Calculated properties

- TiAg₃ (space group Pm3̄m, #221): PW91 N(E) within ~0.4 eV of E_F 1.137 states/eV per atom, spin polarization near E_F 45.85 %, largest on-site spin moment 1.436 μB
- Pt₃Pd₂Ni₃Si₄ (space group Pm, #6), neutral V_{Pd} defect (12-fold site), 24-atom supercell: PBE N(E) within ~0.4 eV of E_F 0.244 states/eV per atom
- Ge2SSe (space group Pmc21), sheet, 2 layers: rVV10 (remark: doubtful) electron effective mass 0.38 m_0
- Sb2SeTe2 (space group Cm): r²SCAN+rVV10 calculated direct band gap 0.153 eV; vs experiment: Sb2SeTe2 (alloy, R-3m): band gap 0.42 eV (98 K, FTIR)
- α-alumina, (101̄1) surface plane, 9.9-Å-thick slab: HSE06@PBE E_vac − E_CBM 3.06 eV; vs experiment: Al2O3 (phase not stated): electron affinity 1.92 eV
- orthorhombic PtSi (space group Pnma), (001) surface, 6.0 Å film: PBE average nearest-neighbor distance ⟨d_NN⟩ 2.426 angstrom, geometric slab thickness excluding atomic radii 4.915 angstrom, minimum nearest-neighbour distance 2.406 angstrom
- InGaPSb (space group R3m, #160), (112̄0) surface plane, 8.5-Å-thick slab: PBEsol average nearest-neighbor distance ⟨d_NN⟩ 2.461 angstrom, geometric slab thickness excluding atomic radii 7.163 angstrom, minimum nearest-neighbour distance 2.314 angstrom
- PdIrCo6 (space group Pmm2): r2SCAN N(E) within ~0.4 eV of E_F 0.799 states/eV per atom, spin polarization near E_F -55.02 %, largest on-site spin moment 2.025 μB
- BN (space group P-6m2): GLLB-SC electron effective mass 0.82 m_0
- rock-salt vanadium carbide (space group Fm3̄m, #225), (0 0 1) surface plane, 8.2-Å-thick slab: PBEsol surface formation energy 1.49 J m-2; vs experiment: VC (Fm-3m): mean surface energy 1.35 J/m²
- sodium chloride, (0 0 1) surface plane, 14.0-Å-thick slab: HSE06@PBE calculated band gap 6.38 eV; vs experiment: bulk NaCl (Fm-3m): band gap 9.0 eV
- vacancy-ordered double perovskite K2PtBr6 (space group Fm-3m), Se substituting for Br, 1 in 24: LDA substitution energy 2.08 eV
- In₄GaAlP₆ (space group P1, #1), Mg_{In} defect (site 1 of 4), 1 of 16 replaced: vdW-DF2 calculated largest energy gap near the Fermi level 1.184 eV, calculated energy separation between the highest filled and lowest empty states 0.000 eV
- MoWS₄ (space group C2/m, #12), ultrathin sheet, 3L: vdW-DF-C09 E_vac − E_CBM 4.26 eV
- alpha-Sn (space group Fd-3m): r2SCAN bulk modulus B 44 GPa; vs experiment: bulk modulus 43 GPa (diamond cubic (alpha))
- hcp yttrium, (112̄0) surface plane, 10.8-Å-thick slab: PBEsol surface formation energy 1.11 J m-2
- Si₂CGe (space group P3m1, #156), B_{C} defect, 1 of 9 replaced: PBEsol N(E) within ~0.4 eV of E_F 0.187 states/eV per atom
- MgZnO₂ (space group P4̄m2, #115): PBEsol+D3(BJ) calculated largest energy gap near the Fermi level 2.024 eV, calculated energy separation between the highest filled and lowest empty states 2.024 eV; vs experiment: Mg0.5Zn0.5O (alloy): band gap 4.5 eV (film, metastable solid solution)
- cesium silver indium chloride double perovskite (space group Fm3̄m, #225): HSE06@PBE calculated band gap 2.26 eV
- BaSr₃F₈ (space group Pm3̄m, #221), Cs_{Sr} defect, 1 of 6 replaced: PBE net magnetic moment of the simulation cell (spin only) 1 μB, largest on-site spin moment 0.076 μB
- LiAg₂ (space group P2/m, #10): MACE-MPA-0 (machine-learned potential) ΔH_f -0.16 eV atom⁻¹
- TiNbSi₂ (space group Immm, #71), (1 0 0) surface plane, 5.4-Å-thick slab: PBEsol N(E) within ~0.2 eV of E_F 0.897 states/eV per atom
- inverse spinel magnesium orthostannate (space group Imma, #74), In_{Sn} defect, 1 of 4 replaced: LDA net magnetic moment of the simulation cell (spin only) 1 μB, largest on-site spin moment 0.186 μB
- GaAl₃Sb₄ (space group R3m, #160): r2SCAN calculated largest energy gap near the Fermi level 0.919 eV, calculated energy separation between the highest filled and lowest empty states 0.919 eV
- magnesium sulfide (space group P3m1, #156), neutral S_{Mg} defect (site 7 of 8), supercell of 64 atoms, under magnesium-rich conditions: PBE defect formation enthalpy ΔH_f 7.86 eV
- orthorhombic vanadium pentoxide (space group Pmmn, #59), (0 1 0) surface plane, 5.8-Å-thick slab: r2SCAN calculated band gap 1.75 eV; vs experiment: bulk V2O5 (layered bulk V2O5, Pmmn): optical gap 2.35 eV (optical measurement from earlier literature)
- PNbS4 (space group I-4), (100) surface, 8.4 Å film: r2SCAN (remark: doubtful: the cells may differ in a second way, such as a distortion that only some of them made, so their differences needn't come from the stated change) calculated direct band gap 1.021 eV
- Ga₅P₂As₃ (space group Cm, #8), neutral V_{As} defect (site 1 of 2), pure-element reservoirs, 30-atom supercell: PBEsol defect formation enthalpy ΔH_f 3.26 eV
- CsK₃Se₅S (space group P1, #1): PBEsol nearest-neighbor distance averaged over S atoms 2.251 angstrom
- ZrO2, (010) film, about 8 Å thick, with Sn for the outermost Zr: TPSS VBM depth below vacuum 5.86 eV
- rock-salt hafnium nitride, (1 1 0) surface plane, 12.8-Å-thick slab: PBEsol (remark: doubtful: it includes the strain energy of another functional's geometry) surface formation energy 3.04 J m-2
- L10 PdZn (space group P4/mmm), (101) surface, 4.4 Å film: PET-MAD-S 1.6 (machine-learned potential) surface formation energy 1.27 J m-2